r2SCAN+U run on CsSrVF6 in Imma finished: mean atomic volume = 17.6 Å³ per atom
DFT (r2SCAN) run on GaCu3La2Ge4 in P-4m2 finished: 5d orbital population per La atom (occupied states) = 2.2, occupied La 5d band center relative to the Fermi level = -3.10 eV, 4f orbital population per La atom (occupied states) = 0.2, occupied La 4f band center relative to the Fermi level = -1.94 eV, 3d orbital population per Cu atom (occupied states) = 9.7, occupied Cu 3d band center relative to the Fermi level = -3.68 eV
DFT (r2SCAN) run on Ca2Pd3P in R-3m finished: L* (CIELAB colour) = 78, a* = 0.00, b* = 1, CIE 1976 a,b chroma = 1
r2SCAN+U run on PdMnBi2O6 in R3 finished: energy above the hull (EAH) = 108 meV/atom, density = 8.69 g/cm^3, formation enthalpy with spin-orbit coupling = -1.202 eV atom⁻¹
hybrid DFT (HSE06) run on Sr2Sn(Se4)(OH)6·6H2O in P-1 finished: calculated minimum direct energy gap = 1.57 eV, calculated band gap with SOC = 1.46 eV, calculated spin-orbit-corrected direct band-gap energy = 1.56 eV
r2SCAN+rVV10 run on ScTlFr2Br6 in Fm-3m finished: average Bader charge of Fr = 0.89 e, average Bader charge of Tl = 0.68 e, average Bader charge of Sc = 1.92 e, average Bader charge of Br = -0.73 e
r2SCAN shifted to the HSE06 gap run on InGa2F9 in P321 finished: no(589 nm) = 1.46, refractive index at 589 nm for light polarized along c = 1.48
DFT (r2SCAN) run on AlGaCr6 in Pm-3 finished: absolute value of the nuclear quadrupole coupling constant of gallium = 11.1 MHz, highest Ga NQR frequency = 5.57 MHz, zz component of the Al electric-field-gradient tensor in its principal axis system = 0.77 ×10²¹ V/m², asymmetry parameter η of the Al EFG tensor = 0.00, absolute value of the nuclear quadrupole coupling constant of aluminum = 2.73 MHz, highest Al NQR frequency = 0.819 MHz
DFT (r2SCAN) run on InZnNb2 in I4/mmm finished: elastic tensor component C11 = 171 GPa, elastic tensor component C12 = 173 GPa, elastic tensor component C13 = 99.2 GPa, elastic tensor component C33 = 220 GPa, elastic tensor component C44 = 98.5 GPa, elastic tensor component C66 = 117 GPa
r2SCAN+U run on WFe2Ba3O9 in P-3m1 finished: ⟨V_Bader⟩(Ba) = 20.8 Å^3, ⟨V_Bader⟩(Fe) = 7.8 Å^3, ⟨V_Bader⟩(W) = 8.4 Å^3, ⟨V_Bader⟩(O) = 12.4 Å^3
DFT (r2SCAN) run on double perovskite OsPr2LiO6, 189Os Mössbauer parameters finished: Os isomer shift relative to a ¹⁸⁹Ir source = -0.23 mm/s
r2SCAN+rVV10 run on Ac2YLi3Se6 in C2/m finished: m* of holes at 5° from the normal to (001) = 0.28 m_0, b-axis hole mass mh,b = 2.6 m_0, effective mass of holes at 5° to the a-axis = 3.2 m_0
r2SCAN shifted to the HSE06 gap run on Zn2Ge3O8 in C2/m finished: energy at which direct absorption first reaches 1 per micrometre = 4.93 eV, calculated energy difference ΔE (absorption onset minus band gap) = 0.74 eV, energy at which direct absorption first reaches 10 per micrometre = 5.71 eV, α at 589 nm (direct transitions only) = 0.00 per μm, photovoltaic efficiency limit of a 0.5 μm film from direct optical transitions = 0.0 %
r2SCAN+rVV10 run on cubic N2O4 finished: mean atomic volume = 12.2 Å³ per atom; vs experiment: volume 12.94 Å³/atom (100 K, diffraction)
DFT (r2SCAN) run on Ga3ZnRh4Sr2 in P-4m2 finished: elastic tensor component C11 = 159 GPa, elastic tensor component C12 = 64.5 GPa, elastic tensor component C13 = 88.0 GPa, elastic tensor component C33 = 141 GPa, elastic tensor component C44 = 39.3 GPa, elastic tensor component C66 = 39.6 GPa
r2SCAN+U run on TaCrRa2O6 in Fm-3m finished: site-averaged Cr spin moment (incl. induced contributions) = 3 μ_B
DFT (r2SCAN) run on NbTaTi in Fmm2 finished: absolute value of the nuclear quadrupole coupling constant of tantalum = 378 MHz, highest Ta NQR frequency = 79.4 MHz, zz component of the Nb electric-field-gradient tensor in its principal axis system = 3.26 ×10²¹ V/m², asymmetry parameter η of the Nb EFG tensor = 0.44, absolute value of the nuclear quadrupole coupling constant of niobium = 25.2 MHz, highest Nb NQR frequency = 4.13 MHz
r2SCAN+U run on CrTaO4 in Cmmm finished: calculated band gap = 1.38 eV; vs experiment: CrTaO4 (alloy, P42/mnm): band gap 2.82 eV (UV-vis diffuse reflectance)
DFT (r2SCAN) run on Pd6La2BSb in R-3m finished: reflectance (λ = 450 nm) = 40 %, reflectance (λ = 550 nm) = 48 %, reflectance (λ = 633 nm) = 49 %, reflectance (λ = 650 nm) = 49 %
DFT (r2SCAN) run on K2PtC4N4Cl2 in P21/c finished: atomization energy per atom with SOC = 4.87 eV atom⁻¹
DFT (r2SCAN) run on Al4La5 in C2/m finished: interband ε2 at 3 eV = 11, interband ε2 at 5 eV = 6.5
DFT (r2SCAN) run on BiPd8Sb2 in P-1 finished: 5s orbital population per Sb atom (occupied states) = 1.5, occupied Sb 5s band center relative to the Fermi level = -10.45 eV, 5p orbital population per Sb atom (occupied states) = 3.2, occupied Sb 5p band center relative to the Fermi level = -4.50 eV
DFT (r2SCAN) run on Ru5Hf3B2 in P4/mbm finished: worst-axis ρ0λ = 18.2 ×10⁻¹⁶ Ω m²
r2SCAN+rVV10 run on C6HF3N4 in P212121 finished: calculated band gap = 3.59 eV